DFT results

With optB88-vdW, we obtain for BaRh₂Sb (space group R-3m, #166) an atomic volume of 24.8 Å³/atom.
With HSEsol, we obtain for ordered SnPtS₃.₅Te₀.₅ (space group Cm, #8) (+1.8% shear deformation between [001] and [010]) a calculated lowest direct band-gap energy E_dir of 1.416 eV.
With TM, we obtain for NaIn₂GaI₄ (space group P2/m, #10) an atomic volume of 36.7 Å³/atom.
With rVV10, we obtain for MnCoS₂ (space group P-4m2, #115) (remark: without LO-TO splitting) a highest-frequency Γ mode without LO–TO splitting of 394 cm-1.
With Stillinger-Weber (force field), we obtain for Cd3ZnS3Te (space group R3m) a VRH shear modulus G of 34.01 GPa, an E_VRH of 86.15 GPa, a stiffness matrix element C11 of 109.6 GPa, a stiffness matrix element C12 of 41.25 GPa, a stiffness matrix element C13 of 34.78 GPa and a stiffness matrix element C33 of 113.2 GPa.
Calculations on Ti3Mo (space group Immm) with DFT-LDA yield a lowest zone-centre optic mode frequency (negative when imaginary) of 87.52 cm-1.
With PET-OMAD-S (machine-learned potential), we obtain for AlGaS₂Te (space group Cc, #9) a formation enthalpy of -0.71 eV atom⁻¹.
With DFT (PBEsol), we obtain for Zr₄NbV₃W₄ (space group P2/m, #10) an electronic density of states near the Fermi level (within about 0.4 eV) of 1.119 states/eV per atom, a VRH shear modulus G of 57.15 GPa, an E_VRH of 155.8 GPa, a frequency of the highest optical mode at Γ in the computed cell of 318.4 cm-1, an E_mix (ref. ZrNbW and ZrVW, both Imma) of 2.203 meV/atom and a νH of 0.363.
Calculations on HfNbGe2 (space group R-3m) with WC yield an electronic density of states near the Fermi level (within about 0.2 eV) of 0.572 states/eV per atom and a mean carrier speed at the Fermi energy of 4.006 10⁵ m/s.
With r2SCAN meta-GGA, we obtain for BaZnTe₂O₇ (space group Ama2, #40) (pressure: 7.5 GPa) a largest Ba–ligand distance in the first coordination shell of 2.928 angstrom and a (V − V0)/V0 of -7.745 %.
With OFR2, we obtain for PdPtF6 (space group R-3) a calculated energy band gap of 0.00 eV.
With GFN1-xTB (tight binding), we obtain for ordered Ge₀.₂₅Si₀.₇₅ (space group Fmm2, #42) an atomic volume of 23.7 Å³/atom.
With HSEsol, we obtain for Sr₂Pd₃In (space group R-3m, #166) (remark: without LO-TO splitting) a highest-frequency Γ mode without LO–TO splitting of 210 cm-1.
With DFT (PBEsol), we obtain for Mn₂FeGe₃ (space group Cmmm, #65) an atomic volume of 14.3 Å³/atom.
Calculations on SrAgGe₃ (space group I4mm, #107) with DFT (PBEsol) yield a lowest zone-centre optic mode frequency (negative when imaginary) of 72.02 cm-1, a basal-plane resistivity due to electron-phonon scattering at 300 K of 18.66 μΩ cm, a ρph(300 K) along c of 142.0 μΩ cm, an e-ph coupling constant of 0.622 and a mean free path of electrons at 300 K of 7.402 nm.
Calculations on kesterite Cu2ZnSnSe4 (space group I-4) (at 3 GPa) with DFT (PBEsol) yield an atomic volume of 21.7 Å³/atom. In the lab, Cu2ZnSnSe4 (I-42m) at ambient pressure shows a volume of 22.93 Å³/atom (diffraction).
Calculations on scandium tantalate (space group Cmmm, #65) with DFT (PBEsol) (remark: doubtful: two programs disagree under PBEsol) yield a lowest zone-centre optic mode frequency (negative when imaginary) of 28.29 cm-1.
With r2SCAN+SOC, we obtain for SrIrAl₄Si₂ (space group P4/mmm, #123) a formation enthalpy of -0.61 eV atom⁻¹.
With optB88-vdW, we obtain for YPt₂NiB (space group P4/mmm, #123) an atomic volume of 15.3 Å³/atom.
Calculations on Ti₂Te (space group P6₃/mmc, #194) with PET-OMAD-S (machine-learned potential) yield a lowest zone-centre optic mode frequency (negative when imaginary) of 74.25 cm-1.
Calculations on ordered Mg₀.₅Cd₀.₂₅Zn₀.₂₅Te (space group Pmm2, #25) with MN12-SX yield a calculated lowest direct band-gap energy E_dir of 2.359 eV.
With HSE06 hybrid DFT, we obtain for ScSbO4 (space group Cmmm) a calculated energy band gap of 3.38 eV.
Calculations on BaSe2S (space group P-421m) with DFT (PBEsol) (remark: doubtful) yield a relative permittivity εr (electronic contribution, averaged over directions) of 7.997 and an isotropically averaged refractive index n(λ → ∞) of 2.828.
Calculations on KNaPH (space group P3m1, #156) with HISS yield a lowest zone-centre optic mode frequency (negative when imaginary) of 77.89 cm-1.